Task: estimate the SCAN result for CoLi$_{2}$O$_{4}$Rh (C2/m) (biaxial ε$_{∥}$ = -1.5%, (100) plane).
Answer: calculated E$_{g}$^dir 1.773 eV

Q: What does DFT (LDA) give for PdRb$_{2}$Te$_{2}$ (Immm) ((001) biaxial strain, ε$_{∥}$ = +3%, ε$_{⊥}$ = 0)?
A: The calculated E$_{g}$^dir is 1.149 eV.

Q: What does HSE06@PBE give for Al$_{2}$LaO$_{6}$Y (R32) (uniaxially strained by +0.5% along [0001])?
A: The calculated E$_{g}$^dir is 6.750 eV.

Task: estimate the HSEsol result for ordered In$_{0.5}$Ga$_{0.5}$N (P3m1).
Answer: calculated E$_{g}$^dir 1.276 eV
When In0.5Ga0.5N (alloy, wurtzite, P63mc) is measured, the band gap is 1.75 eV (film, 295 K, optical absorption).